Simulation summary

crystal	space group	experiment	theory	cell volume per atom [Å3/atom]
CeSr₂O₄	Pbam	-	r2SCAN+U	16.4
Pt₂SbTe₂	P6₃/mmc	-	r²SCAN	23.8
V₂Mn₃O₈	R-3m	V2Mn3O8 (Cmce): volume = 11.96 Å³/atom (153 K, diffraction)	r2SCAN+U	11.9
LaAs₂	C2/m	LaAs2 (Cc): volume = 24.90 Å³/atom (295 K, diffraction)	r²SCAN	25.2